Computed values

crystal; space group; system; experiment; method; remark; result
GaB5N3P3; #38; -; -; HSE06@PBE; -; calculated direct gap Eg,dir 1.115 eV
ZnMgO2; #160; -1.5% biaxial strain in the (0001) plane; -; PET-MAD-S 1.6+D3(BJ) (machine-learned potential); -; average volume per atom 11.5 A^3/atom
nickel; -; -1.5% biaxial strain in the (111) plane, other dimensions held; unstrained Ni (Fm-3m): ordered moment 0.62 μB (for Ni, neutron scattering); GGA-PBEsol; -; "DOS near EF (about ±0.2 eV) 1.590 states/eV per atom; Fermi-surface average of vF 2.913 10⁵ m/s; spin polarization near the Fermi level -79.12 %; largest atomic spin magnetic moment 0.610 μ_B; total energy per atom referenced to zero strain 8.795 meV per atom; average of the two in-plane principal stresses (tension taken as positive) -9.217 GPa"
CaCdMg2Se4; #8; -; -; GGA-PBEsol; doubtful; directionally averaged hole effective mass (harmonic mean) 1.500 m0
aluminum chloride; #12; at 2 GPa; -; LDA; -; conduction-band effective mass 1.11 m0
TiHf5N6; #12; -; -; MACE-MPA-0 (machine-learned potential); without LO-TO splitting; highest phonon wavenumber at q = 0 (without LO–TO splitting) 491 cm⁻¹
GeSb2Se4; -; isolated sheet; -; HSEsol; doubtful: the step to a band edge, which was taken from another method's bands, may not hold here; valence band maximum below the vacuum level 5.08 eV
VTiO4; #7; -1.5% uniaxial strain along [010]; -; GGA-PBEsol; -; "length of lattice vector a 5.452 Å; lattice parameter b 4.492 Å; lattice parameter c 5.435 Å; ρ 4.500 g/cc; mean nearest-neighbor separation 1.851 Å; smallest first-neighbour distance of titanium 1.852 Å"
Zn3Bi2S2Cl8; C2/m; -1% biaxial strain in the (001) plane; -; PBE+D3(BJ); -; "total energy per atom referenced to zero strain 1.456 meV per atom; average of the two in-plane principal stresses (tension taken as positive) -0.720 GPa"
GeSi3O8; #5; +0.5% biaxial strain in the (001) plane; -; HSE06@PBE; -; calculated VBM–CBM gap 6.56 eV
SnRu4Si3; #146; on the lattice of Ru4GeSi3; -; r²SCAN; doubtful: the gap is so narrow that the bands may be crossed or inverted; calculated VBM–CBM gap 0.06 eV
Tb3Ni2SnGe2; Cmcm; -; -; GGA-PBE; -; average volume per atom 20.5 A^3/atom